Computed values

crystal, symmetry, system, theory, remark, result, measured
alpha-LiAlO₂, -, -0.5% (11-20) biaxial strain, DFT (PBE), -, computed band gap E_g 6.88 eV, -
Li₂PbO₃, Cmc2₁, -, MACE-MPA-0 (machine-learned potential), -, cell volume per atom 13.0 A^3/atom, -
Ti₃IrSi₄, Pm, +1% (001) biaxial strain, DFT (PBE), -, electronic DOS in a window of about ±0.2 eV centered on the Fermi energy 0.547 states/eV per atom; total energy per atom referenced to zero strain 2.052 meV/atom; half-trace of the in-plane stress tensor (compression negative) 2.264 GPa, -
Cd₅SeTe₄, I4/mmm, -, MACE-MPA-0 (machine-learned potential), -, B_0 43 GPa, -
SnPbSeTe, Pm, -, PET-MAD-S 1.6 (machine-learned potential), -, ΔH_f -0.47 eV per atom, -
CaMg₂Bi₂, P-3m1, uniaxial strain ε = -1.5% along [11-20], DFT (PBEsol), -, computed band gap E_g 0.55 eV, -
Ru4GeSi3, R3, -3% biaxial strain in the (0001) plane, DFT (PBEsol), -, cell volume per atom 12.7 A^3/atom, -
ZnGeN₂, P-6m2, -, DFT-LDA, -, cell volume per atom 12.4 A^3/atom, ZnGeN2 (Pna21): volume 11.40 Å³/atom (diffraction)
NiSb2O4, P42/mbc, -, DFT (PBE), not the ground state, cell volume per atom 15.5 A^3/atom, volume 14.79 Å³/atom (diffraction)
In₂GaYN₄, Pm, uniaxial strain ε = -2% along [001], DFT (r2SCAN), -, largest In–ligand distance in the first coordination shell 2.181 angstrom; mean transverse normal strain 0.772 %, -
CdSn₂GeO₄, Cm, -, rev-vdW-DF2, -, min. Cd–1NN distance 2.228 angstrom; largest Cd–ligand distance in the first coordination shell 2.553 angstrom, -
Mg2AsCl, R3m, -, hybrid DFT (HSE06), -, computed minimum vertical band gap 0.654 eV, -